First-principles data

compound, space group, case, functional, result, measured
triclinic NaMnSbF6, #2, -, "the learned potential PET-OMATPES, at its own relaxed structure and not DFT's", mean atomic volume of the MLFF-optimized structure 16.02 A^3/atom; ML-potential energy of formation for structures optimised with the same potential -2.747 eV per atom; energy relative to competing phases from a machine-learning potential at its own optimized geometries 45 meV/atom, -
monoclinic NaOH·3H2O, #4, -, r2SCAN+rVV10, theoretical lowest direct bandgap 5.27 eV, -
trigonal Ca3Ti3Ni4Si4, #164, -, PBE, formation energy -0.6 eV per atom, -
orthorhombic lithium aluminum selenide (LiAlSe2), #65, -, HSE06, theoretical lowest direct bandgap 3.25 eV, "LiAlSe2 (Pna21): band gap = 3.6 eV (powder, optical band gap)"
tetragonal Sr2ZnMoO6, -, -, PBE, volumetric mass density 5.63 g/cm^3; signed distance to the hull of all other phases (positive above) 39 meV/atom; atomisation energy per atom 5.28 eV per atom, -
Sr2RuH4, I4/mmm, -, r²SCAN, formation energy -0.5 eV per atom, -
tetragonal thallium tungstate (Tl2WO4), #122, -, PBE, formation energy -1.6 eV per atom, Tl2WO4 (phase not stated): formation enthalpy = -1.716 eV/atom (298 K)
BiOsTcO6, P312, -, r²SCAN, largest site-resolved magnetic moment 1.60 μB; magnetic polarization J 0.00 T, -
LiYBr2, P63/mmc, -, HSEsol, volume 22 A^3/atom, -
monoclinic PbMoCl6, #5, -, r2SCAN+U+rVV10, volume 28 A^3/atom, -
monoclinic As2TeSe2, #8, -, HSE06, theoretical lowest direct bandgap 1.41 eV, -
vacancy-ordered double perovskite cesium platinum iodide, -, -, PBE, theoretical lowest direct bandgap 0.67 eV, "optical gap = 1.3 eV (powder, UV-vis-NIR with integrating sphere)"
orthorhombic CsTiF5, #71, -, r²SCAN, volumetric mass density 3.80 g/cm^3; atomisation energy per atom 4.95 eV per atom, -
triclinic Na5Mn3F12, #2, -, r2SCAN+U, net magnetization 0.2 Bohr magnetons per atom, -
hexagonal Na2IrSi3, #194, -, r²SCAN, formation energy -0.3 eV per atom, -
Na5FeS4, P21/m, -, r2SCAN+rVV10, net magnetization 0.0 Bohr magnetons per atom, -
tetragonal RbOsO4, #88, -, r²SCAN, theoretical lowest direct bandgap 0.66 eV, -
monoclinic Na4Al3Si3O12(O2), #5, -, PBEsol, formation energy -2.5 eV per atom, -
orthorhombic CsBaBiSnTe5, #36, -, r2SCAN+rVV10, net magnetization 0.0 Bohr magnetons per atom, -
Na4FeO3, C2/m, -, r²SCAN, volumetric mass density 2.34 g/cm^3; atomisation energy per atom 3.60 eV per atom, Na4FeO3 (Cc): density = 2.75 g/cm³ (single crystal)
Nb4O9I2, Imm2, -, HSE06, theoretical bandgap 1.9 eV, -
monoclinic Cu2Mn3O8, #12, -, PBE, net magnetization 0.5 Bohr magnetons per atom, -
cubic MgCu2, #227, -, r²SCAN, net magnetization 0.0 Bohr magnetons per atom, -
LiFeZnP2, Pccm, -, r²SCAN, net magnetization 0.0 Bohr magnetons per atom, -
CeOs5B4, P2/m, -, r²SCAN, net magnetization 0.0 Bohr magnetons per atom, -
cubic Rb2AuBr, #225, -, r2SCAN+rVV10, net magnetization 0.0 Bohr magnetons per atom, -
orthorhombic potassium trifluoroberyllate (KBeF3), #19, -, r²SCAN, volume 15 A^3/atom, -
tetragonal PtZn, #139, nonmagnetic calculation, r2SCAN+rVV10, formation energy -0.3 eV per atom, -
hexagonal VWC2, #187, -, r²SCAN, volumetric mass density 11.03 g/cm^3; atomisation energy per atom 7.33 eV per atom; DOS at E_F 0.21 per eV per atom, -
"orthorhombic manganese(II,III) oxide (Mn3O4)", #55, -, r2SCAN+U, volumetric mass density 5.29 g/cm^3; signed distance to the hull of all other phases (positive above) 71 meV/atom, "Mn3O4 (hausmannite, I41/amd): density = 4.84 g/cm³ (given as specific gravity)"
hexagonal Hf4Ge2Te3, #194, -, r2SCAN+rVV10, formation energy -0.8 eV per atom, -
Hf2Br3Cl3, Pmmn, -, r2SCAN+rVV10, volume 28 A^3/atom, -